DFT results

LaMoO3 [Pnma] was studied in Boltzmann equation in r²SCAN+U (remark: without scattering by spins), where its maximum-to-minimum directional phonon thermal conductivity ratio at 300 K from r²SCAN+U equals 1.07, its lattice thermal conductivity along the least conductive direction at 300 K (r2SCAN+U) equals 4.98 W/(m·K) and its orientation-averaged phonon thermal conductivity at T = 300 K from r²SCAN+U Boltzmann transport calculations equals 5.21 W/(m·K).

Ni5InAl4 [P4/mmm] was studied in r²SCAN, where its ΔE_f equals -0.6 eV atom⁻¹.

Within r²SCAN, the (110) surface plane of Ca5Au2N4 [P4/ncc] is found to have a surface energy γ of 1.0 J m⁻².

Tl2BeCl4 [P21/m] was studied in r²SCAN+rVV10, where its net spin moment equals 0.0 μB per atom.

Within r²SCAN, Ca2LaSbO6 [P2_1/c] is found to have a calculated density of 5.18 g/cm³, an energy above the lowest-energy combination of other phases of 64 meV atom⁻¹ and an E_coh of 5.62 eV atom⁻¹.

delafossite CuRhO2 [R-3m] was studied in r²SCAN+U+rVV10, where its volume equals 12 A^3/atom. As measured, CuRhO2 (R-3m) has a volume of 11.71 Å³/atom (diffraction).

Within Meep, on r²SCAN with the gap of HSE06, NaNbO2 [P6_3/mmc] is found to have a WGP ER (λ = 365 nm) of 17.1 dB and a TM transmittance of the wire-grid polarizer at 365 nm of 73 %.

Tl2MgSnS4 [I-42m] was studied in r²SCAN, where its calculated density equals 5.50 g/cm³, its energy above the lowest-energy combination of other phases equals 26 meV atom⁻¹ and its E_coh equals 3.40 eV atom⁻¹.

Within TASK, CaTiGeO5 [C2/c] is found to have a calculated band gap of 3.7 eV.

Within r²SCAN, Ca3Ti2O7 [Cmc21] is found to have an aa component of the lattice thermal conductivity tensor at 300 K (BTE with r2SCAN force constants) of 3.28 W/(m·K), a lattice contribution to the thermal conductivity along b at 300 K (Boltzmann transport, r2SCAN meta-GGA) of 3.55 W/(m·K), a lattice thermal conductivity along the c axis at 300 K (BTE, r2SCAN) of 3.63 W/(m·K), a κ-weighted median phonon MFP (r2SCAN, BTE, 300 K) of 16.3 nm, a κ_L (avg., isotopically pure, 300 K, r2SCAN-BTE) of 3.49 W/(m·K) and a four-phonon scattering rate of heat-carrying phonons normalized to their total rate at 300 K (Boltzmann equation, r2SCAN functional) of 8.5 %.

Within r²SCAN, HoRu2SiC [Cmcm] is found to have a bulk modulus K of 199 GPa.

α-Sr2CrO4 [I4/mmm] was studied in r²SCAN, where its ΔE_f equals -2.8 eV atom⁻¹.

The (110) surface of La3TiO [Pm-3m] was studied in r²SCAN+rVV10, where its work function Φ equals 2.7 eV.

Within Meep, on r²SCAN, Er2ZnGe4 [Amm2] is found to have a WGP ER (λ = 365 nm) of 34.0 dB and a TM transmittance of the wire-grid polarizer at 365 nm of 66 %.

Within r²SCAN, Pd7Sb [Fm-3m] is found to have a bulk modulus K of 175 GPa.

CuAu-ordered silver indium diselenide [P-4m2] was studied in HSE, where its calculated band gap equals 0.7 eV. In the lab, AgInSe2 (chalcopyrite, I-42d) shows a band gap of 1.24 eV (300 K).

CaNb3O6 [Immm] was studied in r²SCAN, where its net spin moment equals 0.0 μB per atom.

Within HSE, NbCoSn [F-43m] (temperature: 300) is found to have a phonon thermal conductivity along c at 300 K from Boltzmann transport calculations with the HSE06 hybrid functional of 23.90 W/(m·K). Experiment gives it a thermal conductivity of 10.8 W/(m K) (polycrystal, 95% dense, 295 K, less the electrons' part, laser flash).

Within r²SCAN, with independent particles, BaMg4Tl2 [P4_2/mnm] is found to have a film k at 193 nm of 1.52 and a film RI at 193 nm of 0.39.

TiP-type HfAs was studied in the Boltzmann equation for a metal (r²SCAN, scaled by Ziman's formula, with PBEsol's spin-orbit correction), where its electron-phonon resistivity at 77 K in the Ziman approximation equals 8.42 μΩ·cm.

barium sulfate [Pnma] was studied in r²SCAN, where its calculated band gap equals 7.0 eV.

BiSb4S8 [F-43m] was studied in G₀W₀@r²SCAN, where its Fermi-level band narrowing in r2SCAN-based single-shot GW equals -7 %, its occupied band width W_occ (G0W0 starting from r²SCAN) equals 5.48 eV and its G_0W_0(r²SCAN) QP spectral weight Z at the Fermi energy equals 0.645.

Within r²SCAN+rVV10, the (100) surface of K2PdF4 [C2/m] is found to have a surface energy γ of 0.3 J m⁻².

Na5Mg3Sb2O10 [P1] was studied in HSE06, on the structure from r²SCAN+U, where its ion-clamped dielectric constant from the HSE06 hybrid functional equals 3.23.